Computed values

SevenNet-l3i5 (machine-learned potential) predicts that ordered PuSe0.25S0.75 (Pm-3m) (+0.8% biaxial strain in the (001) plane) has a V/N of 23.1 Å³ per atom.

MACE-MPA-0 (machine-learned potential) gives Ag2Mn (Pnma) a V/N of 17.1 Å³ per atom.

r2SCAN meta-GGA gives ordered Cd0.5Zn0.5O (I-42d) a V/N of 14.0 Å³ per atom.

r2SCAN meta-GGA gives CuCoSnSe4 (Imma) (+3% biaxial strain in the (001) plane) a V/N of 21.5 Å³ per atom.

GGA-PBEsol gives Al4Pt3Ru (P4/mmm) a V/N of 13.9 Å³ per atom.

GGA-PBEsol gives Zn2HgPbTe4 (P3m1) a V/N of 33.4 Å³ per atom.

GGA-PBEsol gives SnKSb (P6_3mc) a V/N of 35.9 Å³ per atom. In experiments on it, the volume is 35.89 Å³/atom (diffraction).

HSE06 hybrid DFT predicts that Ga2F3 (C2/m) (at 16 GPa) has a V/N of 11.9 Å³ per atom.

GGA-PBEsol gives W2Cu5Pt7Ni2 (I-42m) a V/N of 13.4 Å³ per atom.

GGA-PBEsol gives AcKCl4 (Imma) a V/N of 30.1 Å³ per atom.

r2SCAN meta-GGA gives NbMn2CoO6 (P1) a V/N of 10.9 Å³ per atom.

r2SCAN meta-GGA predicts that MnCo2PdNi4 (P-4m2) (remark: doubtful: the cell isn't fully relaxed) has a V/N of 11.6 Å³ per atom.